crystal & space group & functional & r2SCAN gap with SOC [eV] & measured \\
\hline
monoclinic Ba2SrAl2As4 & No. 12 & r²SCAN+SOC & 0.52 & - \\
monoclinic potassium hexachlorotellurate(IV) & - & r²SCAN+SOC & 2.72 & - \\
tetragonal Bi3O4Cl & No. 123 & r²SCAN+SOC & 1.17 & Bi3O4Cl (C2/c): optical gap 2.79 eV (powder, indirect) \\
GaRhO3 & Cmc21 & r²SCAN+SOC & 1.64 & - \\
Cu2CoGaO4 & P-3m1 & r²SCAN+SOC & 1.26 & - \\
AgC4PN4F2 & Pbcm & r²SCAN+SOC & 3.98 & - \\
monoclinic C5H9N2O4P & No. 4 & r²SCAN+SOC & 3.29 & - \\
Cs3SrHg2F9 & P-3m1 & r²SCAN+SOC & 2.63 & - \\
monoclinic C8H10I2 & No. 15 & r²SCAN+SOC & 3.54 & - \\
La3TiO4Cl5 & Pnma & r²SCAN+SOC & 3.93 & - \\
tetragonal Sr8Bi4OF2 & No. 139 & r²SCAN+SOC & 0.75 & - \\
monoclinic C12H22BN & No. 4 & r²SCAN+SOC & 6.75 & - \\
trigonal zirconium(IV) molybdate (ZrMo2O8) & No. 164 & r²SCAN+SOC & 3.58 & - \\
monoclinic Cs3TlSe3 & No. 12 & r²SCAN+SOC & 1.89 & - \\
monoclinic TeSe4 & No. 9 & r²SCAN+SOC & 0.72 & Te0.2Se0.8 (alloy, P3121): band gap 1.53 eV (film, transmittance and reflectance) \\
monoclinic germanium(IV) oxide (GeO2) & No. 9 & r²SCAN+SOC & 4.30 & GeO2 (rutile, P42/mnm): band gap 4.68 eV \\